DFT results

According to DFT-HSE06, Be2SeI2 [I-4m2] has a calculated minimum direct energy gap of 3.61 eV. At the r²SCAN+rVV10 level, Hg3TlSbTe5 [R-3m] shows a formation energy of -0.15 eV atom⁻¹. At the DFT-r2SCAN level, CaU4O13 [P-1] (no spin) shows a formation energy of -3.25 eV atom⁻¹. When WLi2O4 (C2/c) is measured, the volume is 10.36 Å³/atom (diffraction). According to DFT-PBE, WLi2O4-IV [C2/c] has a cell volume per atom of 10.5 Å³ per atom. According to DFT-PBEsol, Sc4Th4La3 [I4/mmm] has a net magnetic moment μ of 0.00 Bohr magnetons per atom. According to DFT-HSE06, AsTeI [P3m1] has a calculated band gap of 1.43 eV. At the DFT-HSE06 level, WCs2O4 [R3m] shows a calculated band gap of 5.56 eV. According to DFT-PBE, Ir3Re [P63/mmc] has a formation energy of -0.14 eV atom⁻¹.